Computed values

Compound & Symmetry & System & Functional & Result & experiment \\
\hline
orthorhombic strontium metaplumbate & Pnma & single point on the r2SCAN geometry & r2SCAN0 & calculated E_g^dir 2.18 eV & band gap = 1.76 eV (optical) \\
rhombohedral ScCl3 (scandium trichloride) & R-3 & - & HSE & mean atomic volume 31.4 Å3/atom & volume = 26.11 Å³/atom (293 K, diffraction) \\
α-samarium metal & - & - & rVV10 & longitudinal wave velocity v_l 3.10 km s⁻¹; shear sound velocity 1.78 km s⁻¹; Debye temperature 181 K & longitudinal speed of sound = 2.89 km/s, transverse speed of sound = 1.618 km/s (293 K), Debye temperature = 169 K (calorimetric) \\
O3-LiO2V & - & - & rVV10 & longitudinal wave velocity v_l 7.45 km s⁻¹; shear sound velocity 4.32 km s⁻¹; Debye temperature 682 K & - \\
RbOs2O6 & Fd-3m & - & r2SCAN0 & calculated energy band gap 0.00 eV & band gap = 0 eV (a metal, no gap) \\
tetragonal CdMoTeO6 (cadmium telluromolybdate) & P-421m & - & GGA-PBEsol & length of lattice vector a 5.265 Å; lattice parameter c 9.003 Å & a = 5.286 Å (tetragonal) \\
calcite calcium carbonate & - & - & rev-vdW-DF2 & length of lattice vector a 5.017 Å; lattice parameter c 16.894 Å & a = 4.989, c = 17.044 Å (calcite, powder, 300 K, energy-dispersive XRD) \\
CsCl-type caesium bromide & - & - & PBE+D3 & static relative permittivity 7.9 & static permittivity = 6.51 (298 K, at 1 MHz) \\